HISS predicts that the F_i[0] defect in triclinic CsSnGaF6 (P1, No. 1) (27-atom cell) (remark: doubtful) has a calculated widest gap near the Fermi level of 2.635 eV.
DFT-HSE06 predicts that monoclinic Ba2CaSnSe4 (P2/m, No. 10) has a calculated widest gap near the Fermi level of 2.223 eV and a calculated gap between filled and empty levels of 2.223 eV.
SCAN+rVV10 predicts that the Pb_Mn defect in monoclinic Na3Mn2SbO6 (C2/m, No. 12) (1 in 6) has a calculated widest gap near the Fermi level of 1.602 eV and a calculated gap between filled and empty levels of 1.602 eV.
DFT-r2SCAN predicts that the Te_P defect in monoclinic Mg2Sn2PAs3 (C2, No. 5) (1 in 4) has a calculated widest gap near the Fermi level of 1.035 eV and a calculated gap between filled and empty levels of 0.000 eV.
DFT-HSE06 predicts that SrCaH2B5O10Cl (P1) has a calculated widest gap near the Fermi level of 7.069 eV and a calculated gap between filled and empty levels of 7.069 eV.
vdW-DF-cx predicts that the Va_Li[0] defect in rhombohedral Cs3Li3As2 (R-3m, No. 166) (32-atom cell) has a calculated widest gap near the Fermi level of 0.606 eV and a calculated gap between filled and empty levels of 0.192 eV.
DFT-r2SCAN gives the In_Cd defect (site 2 of 3) in monoclinic CdZnTe2 (C2, No. 5) (1 in 9) a calculated widest gap near the Fermi level of 1.126 eV and a calculated gap between filled and empty levels of 0.000 eV.
DFT-HSE06 predicts that the Sb_Si defect in monoclinic Cu2SiS3 (Cc, No. 9) (1 in 6) has a calculated widest gap near the Fermi level of 1.987 eV and a calculated gap between filled and empty levels of 0.000 eV. Experimentally, undoped Cu2SiS3 (Cc) has a band gap of 2.56 eV (powder).
DD-r2SCANH gives orthorhombic ZrSnSe4 (Cmc2_1, No. 36) a calculated widest gap near the Fermi level of 1.271 eV and a calculated gap between filled and empty levels of 1.271 eV.
PBEsol+D3(BJ) gives monoclinic Cd5ZnS5Se (Cm, No. 8) a calculated widest gap near the Fermi level of 1.121 eV and a calculated gap between filled and empty levels of 1.121 eV.
PBE0+SOC gives the O_i[0] defect in orthorhombic Cd3HgSe2Te2 (Amm2, No. 38) (32-atom cell) a calculated widest gap near the Fermi level of 1.458 eV and a calculated gap between filled and empty levels of 1.458 eV.
GW (G0W0 from r2SCAN) predicts that rhombohedral Ga2SeS (R-3m, No. 166) has a calculated widest gap near the Fermi level of 2.298 eV and a calculated gap between filled and empty levels of 2.298 eV.
DFT-r2SCAN gives N substituting for S in Na2CdSTe (P3m1) (25% N) a calculated widest gap near the Fermi level of 0.994 eV and a calculated gap between filled and empty levels of 0.994 eV.
DFT-HSE06 gives the Ti_Bi defect in monoclinic Bi2S3O12 (C2/c, No. 15) (1 in 4) (remark: doubtful) a calculated widest gap near the Fermi level of 3.302 eV.
DD-RSH-CAM gives trigonal Cs3As2Cl9 (P-3m1, No. 164) a calculated widest gap near the Fermi level of 4.560 eV and a calculated gap between filled and empty levels of 4.560 eV.
DFT-HSE06 predicts that the Se_S[0] defect in monoclinic Ge4SSe3 (Pc, No. 7) (32-atom cell) has a calculated widest gap near the Fermi level of 1.405 eV and a calculated gap between filled and empty levels of 1.405 eV. When GeS0.25Se0.75 (alloy, Pnma) is measured, the band gap is 1.27 eV (nanostructure, diffuse reflectance).
DFT-r2SCAN predicts that Ta substituting for Ge in Ge2N2O (Cm) (1 in 12) has a calculated widest gap near the Fermi level of 3.062 eV and a calculated gap between filled and empty levels of 0.039 eV.
DFT (LDA) gives the Va_Se[0] defect in tetragonal Li2HgSiSe4 (I-42m, No. 121) (32-atom cell) a calculated widest gap near the Fermi level of 0.944 eV and a calculated gap between filled and empty levels of 0.944 eV.
DSH predicts that the Pb_Mg defect in post-perovskite MgGeO3 (1 in 6) has a calculated widest gap near the Fermi level of 3.665 eV and a calculated gap between filled and empty levels of 3.665 eV. In the lab, undoped MgGeO3 (Pbca) shows an optical gap of 5.68 eV (polycrystal, 295 K, diffuse reflectance).
PBEsol+D3 predicts that the S_Br defect (4-fold site) in orthorhombic CsPbBr3 (Cmcm, No. 63) (1 in 18) has a calculated widest gap near the Fermi level of 2.223 eV and a calculated gap between filled and empty levels of 0.000 eV.
DFT-r2SCAN predicts that SrZnO2 (R-3m) has a calculated widest gap near the Fermi level of 2.728 eV and a calculated gap between filled and empty levels of 2.728 eV. Experiment gives SrZnO2 (Pnma) a band gap of 3.95 eV (nanostructure, optical absorption edge).
AK13 predicts that monoclinic TiGe3O8 (P2/m, No. 10) has a calculated widest gap near the Fermi level of 2.041 eV and a calculated gap between filled and empty levels of 2.041 eV.
PBE0 predicts that the S_O defect (site 2 of 3) in monoclinic NaGeSbO5 (C2/c, No. 15) (1 in 20) has a calculated widest gap near the Fermi level of 3.905 eV and a calculated gap between filled and empty levels of 3.905 eV.
SG4 predicts that the Cl_Se defect (site 2 of 3) in orthorhombic Cd2SeTe (Pmm2, No. 25) (1 in 6) has a calculated widest gap near the Fermi level of 0.315 eV and a calculated gap between filled and empty levels of 0.000 eV.